First-principles data

1. rocksalt stannous selenide (Fm-3m, No. 225): PET-OMAD-S (machine-learned potential) average volume per atom 26.3 Å3/atom [experiment: volume 27.27 Å³/atom (diffraction)]
2. OsAl2 (I4/mmm, No. 139), (110) biaxial strain, ε = +0.5%: DFT-LDA average volume per atom 13.6 Å3/atom
3. boron thiophosphate (BPS4) (I-4, No. 82): GGA-PBEsol average volume per atom 18.5 Å3/atom [experiment: BPS4 (I222): volume 22.15 Å³/atom (diffraction)]
4. VZrC2 (R-3m, No. 166): GGA-PBEsol average volume per atom 10.6 Å3/atom
5. blue gold (AuIn2), at 4 GPa: PET-OMAD-S (machine-learned potential) average volume per atom 22.1 Å3/atom [experiment: AuIn2 (Fm-3m) at ambient pressure: volume 22.91 Å³/atom (diffraction)]
6. D022 hafnium trialuminide: DFT-LDA average volume per atom 16.5 Å3/atom
7. W3Ta2 (R-3m, No. 166): optB86b-vdW average volume per atom 16.6 Å3/atom
8. Al3Ag (P4/mmm, No. 123): MACE-MPA-0 (machine-learned potential) average volume per atom 16.7 Å3/atom
9. ordered Ga0.5Al0.5N (P4/mmm, No. 123), (001) biaxial strain, ε = +2.4%: PBE+D3 average volume per atom 9.2 Å3/atom
10. NaZnAs (P4/nmm, No. 129): rSCAN average volume per atom 20.1 Å3/atom
11. B2NAs (P-4m2, No. 115), -1.5% axial strain in the [110] direction: revPBE average volume per atom 9.6 Å3/atom
12. tetragonal PbTiO3 (P4mm), +2% biaxial strain in the (001) plane: r²SCAN average volume per atom 12.7 Å3/atom [experiment: unstrained PbTiO3 (P4mm): volume 12.66 Å³/atom (90 K, diffraction)]
13. ruthenia (RuO2) (P42/mnm, No. 136), at 6 GPa: GFN1-xTB (tight binding) average volume per atom 10.2 Å3/atom [experiment: RuO2 (P42/mnm) at ambient pressure: volume 10.45 Å³/atom (diffraction)]
14. O3-NaScO2 (R-3m, No. 166): PET-OMAD-S (machine-learned potential) average volume per atom 11.6 Å3/atom [experiment: volume 11.77 Å³/atom (diffraction)]
15. elemental sodium (Na) (P63/mmc, No. 194): PBE+D4 average volume per atom 37.3 Å3/atom [experiment: volume 37.81 Å³/atom (5 K, diffraction)]
16. TaNb (Pm-3m): MACE-MPA-0 (machine-learned potential) average volume per atom 18.3 Å3/atom
17. VZrTi2N4 (P4/mmm, No. 123): PET-OMat-S (machine-learned potential) average volume per atom 10.2 Å3/atom
18. TaPt2Al (P4/mmm): DFT-LDA average volume per atom 14.7 Å3/atom
19. MAX-phase Ti2CGe, (0001) biaxial strain, ε = +1%: GGA-PBEsol average volume per atom 13.2 Å3/atom
20. rocksalt barium monosulfide (Fm-3m, No. 225): PET-OMat-S (machine-learned potential) average volume per atom 33.7 Å3/atom [experiment: volume 32.58 Å³/atom (diffraction)]
21. osmium diphosphide (OsP2) (Immm, No. 71): GGA-PBEsol average volume per atom 14.9 Å3/atom [experiment: OsP2 (Pnnm): volume 14.64 Å³/atom (diffraction)]
22. Al2CGe (P63/mmc, No. 194): r²SCAN average volume per atom 13.1 Å3/atom
23. A15 niobium-three-tin (Pm-3n, No. 223): GGA-PBEsol average volume per atom 18.1 Å3/atom [experiment: volume 18.49 Å³/atom (diffraction)]
24. Ga2NAs (P-4m2, No. 115): PET-OMAD-S (machine-learned potential) average volume per atom 16.4 Å3/atom
25. TiMoN2 (Imm2), -1.6% biaxial strain in the (001) plane: GGA-PBEsol average volume per atom 9.4 Å3/atom
26. BAs (P-6m2): GFN1-xTB (tight binding) average volume per atom 17.3 Å3/atom [experiment: BAs (F-43m): volume 13.63 Å³/atom (diffraction)]
27. A15 Ta3Sb: DFT-LDA average volume per atom 17.5 Å3/atom [experiment: volume 18.24 Å³/atom (diffraction)]
28. full-Heusler VFe2Al: GGA-PBEsol average volume per atom 11.2 Å3/atom
29. nitratine (nitrate of soda), at 5 GPa: GGA-PBEsol average volume per atom 10.9 Å3/atom [experiment: NaNO3 (R-3c) at ambient pressure: volume 12.48 Å³/atom (293 K, diffraction)]
30. ordered In0.5Al0.5N (P3m1, No. 156): PET-MAD-S 1.6 (machine-learned potential) average volume per atom 12.9 Å3/atom
31. ScP2 (P6/mmm, No. 191): WC average volume per atom 16.3 Å3/atom
32. Na2Au (I4/mcm, No. 140): GGA-PBEsol average volume per atom 24.6 Å3/atom [experiment: volume 25.31 Å³/atom (diffraction)]